In5 Sb1 Se2 Te7 (space group P3m1, no. 156)
functional: r2SCAN+rVV10
formation energy per atom: -0.38 eV/atom

Br1 Sb1 Zn2 (space group R-3m, no. 166)
functional: PET-OMat-S (machine-learned potential)
formation energy per atom: -0.17 eV/atom

LaScAl2O6 (space group P21/c)
functional: PBEsol
mass density: 4.532 g/cm3
average nearest-neighbour interatomic distance: 1.838 Å
lattice constant a: 5.169 Å
unit-cell parameter b: 5.241 Å
c: 10.13 Å
∠(a, c) of the conventional cell: 116.9 deg

CdSnSi2O6 (space group C2/c)
functional: r2SCAN
conduction-band effective mass: 1.67 m0

TaGe2 (space group P6222), +0.5% uniaxial strain along [0001]
functional: PBEsol
near-Fermi-level density of states (DOS, window half-width ≈ 0.2 eV): 0.373 states/eV per atom
strain energy: 0.477 meV per atom
uniaxial normal stress (compression negative): 2.002 GPa

As1 O7 Sb1 Si1 (space group P6_3, no. 173)
functional: r2SCAN+D4
hole conductivity effective mass (directional harmonic mean): 3.021 m0

S1 Se1 Sn1 (space group C2/m, no. 12), +2% uniaxial strain parallel to [010]
functional: LDA
atomic volume: 23.5 Å3/atom

GeSiCSn (space group Pmn21), +2% uniaxial strain along [001], other dimensions held
functional: PBEsol
average nearest-neighbour interatomic distance: 2.091 Å
min. C–1NN distance: 1.887 Å
first-shell C bond distance (max.): 1.887 Å

TaW2MoP4 (space group Cm), +1.6% biaxial strain in the (001) plane
functional: PET-OMAD-S (machine-learned potential)
strain energy: 9.790 meV per atom
avg. in-plane stress (+ = tension): 6.657 GPa

BaAl2ZrO6 (space group P4/mmm)
functional: PBE
conduction-band effective mass: 0.60 m0

rock-salt titanium nitride (space group Fm-3m, no. 225), +1% uniaxial strain parallel to [001]
functional: SevenNet-l3i5 (machine-learned potential)
strain energy: 1.163 meV per atom
uniaxial normal stress (compression negative): 3.829 GPa

Ru2CuNi (space group Pmmm), +3% biaxial strain in the (001) plane, other dimensions held
functional: PBE
calculated VBM–CBM gap: 0.00 eV

Mn2 O7 Y2 (space group Fd-3m, no. 227), -2.25% uniaxial strain parallel to [001]
functional: PBEsol
atomic volume: 10.8 Å3/atom
lab value: unstrained Mn2 O7 Y2 (Fd-3m): volume 11.06 Å³/atom (298 K, diffraction)

molybdenum disulphide (MoS2), sheet, uniaxial ε = +1.5% along the shortest lattice translation
functional: HSE06
ionization energy: 6.38 eV

HfZrS4, sheet, +1.6% uniaxial strain along a shortest lattice vector
functional: PBEsol
hole conductivity effective mass (directional harmonic mean): 0.241 m0
strain energy: 2.216 meV per atom
uniaxial stress as force per unit width (positive for tension): 1.213 N/m

ordered GaSe0.75S0.25 (space group P-6m2, no. 187)
functional: r2SCAN+rVV10
calculated VBM–CBM gap: 1.20 eV